## Ca₂SnO₄ (I4/mmm)
r2SCAN results
calculated band gap: 3.67 eV
experimental value: Ca2SnO4 (Pbam): band gap = 5.05 eV

## MgPdAu₆ (I4/mmm), (001) plane strained biaxially by -1.6%
r2SCAN results
remark: doubtful
energy relative to the unstrained cell: 2.721 meV/atom

## La6Sn3O2 (I4/mmm), +1.6% biaxial strain in the (001) plane
MACE-MPA-0 (machine-learned potential) results
volume: 29.9 Å³/atom

## MgAl₂SnO₆ (R3)
r2SCANh results
calculated smallest direct gap: 5.155 eV

## BaNdV2O5 (P4/mmm)
PBEsol results
largest spin moment on one atom: 2.946 μB

## CaSiBr₆ (R3̄)
HSE06 results
density: 3.877 g/cm³
mean distance to the nearest neighbour: 2.474 Å
lattice constant a: 6.678 Å
lattice constant c: 18.22 Å
mean distance from the Br site to its first shell of neighbours: 2.404 Å

## LaIrSn₂ (Cmcm)
r2SCAN results
formation energy: -0.77 eV/atom

## C4Cl4S3 (P-1)
LDA results
remark: doubtful: it includes the strain energy of another functional's geometry
formation energy: 0.00 eV/atom

## FeMnNi₃ (Cmcm)
PBEsol results
remark: doubtful: the run may have ended in a false, metastable or unconverged electronic or spin state
density of states within about 0.2 eV of the Fermi level: 0.887 states/eV per atom
spin polarisation near the Fermi level: -44.04 %
largest spin moment on one atom: 3.201 μB

## Cs₂NaVClF₅ (I4mm), magnetic moments reversed on every other (001) plane
PBEsol results
magnetic moment: 0.00 μB/atom

## InSnSb (I4mm), in the unit cell of InSnBi
r2SCAN results
remark: doubtful
mean Fermi velocity: 9.007 10⁵ m/s

## Ni3AgSn2Sb (Cm), -3% biaxial strain in the (100) plane
optB86b-vdW results
calculated band gap: 0.00 eV

## Hf₃ZrO₈ (I4̄2m), (001) in-plane biaxial strain of +2%, no out-of-plane cell relaxation
PBEsol results
remark: doubtful
hole mass (harmonic mean over directions): 1.434 m_e

## Li₂Si₃O₇ (Pbcm), -0.8% uniaxial deformation along [100]
PBEsol results
electron effective mass: 0.54 m_e

## Ba₂UCuS₆ (Fm3̄m)
HSE06 results
remark: doubtful: it includes the strain energy of another functional's geometry
formation energy: -1.45 eV/atom

## Ta₄Ni (Fmmm)
MACE-MPA-0 (machine-learned potential) results
volume: 16.7 Å³/atom

## Cu₂HgPbS₄ (I4̄2m)
r2SCAN results
formation energy: -0.29 eV/atom

## W₄S₇Te (P3m1)
rVV10 results
lowest optical phonon at the zone centre (negative if imaginary): 15.52 cm⁻¹

## BiF₃ (P6₃/mmc), pressure: 10 GPa
PET-OMAD-S (machine-learned potential) results
volume: 12.0 Å³/atom
experimental value: BiF3 (Fm-3m) at ambient pressure: volume = 12.09 Å³/atom (295 K, diffraction)

## CrAu3 (Pm-3m), spins parallel
HSE06 results
magnetic moment: 1.18 μB/atom

## Hf₄Ru₈SnGe₃ (Pm3̄m)
PBEsol results
formation energy: -0.65 eV/atom

## ZrTi₅AlSb₂ (Amm2)
r2SCAN results
calculated band gap: 0.00 eV

## Be4FeGe (F-43m)
r2SCAN results
shear modulus (Hill average): 97.85 GPa
Young's modulus (Hill average): 243.6 GPa
elastic constant C11: 362.2 GPa
elastic constant C12: 57.39 GPa
elastic constant C44: 72.18 GPa
longitudinal speed of sound in a polycrystal: 7.442 km/s

## BaSiN₂ (I4̄2d)
WC results
volume: 14.4 Å³/atom
experimental value: BaSiN2 (Cmce): volume = 15.09 Å³/atom (150 K, diffraction)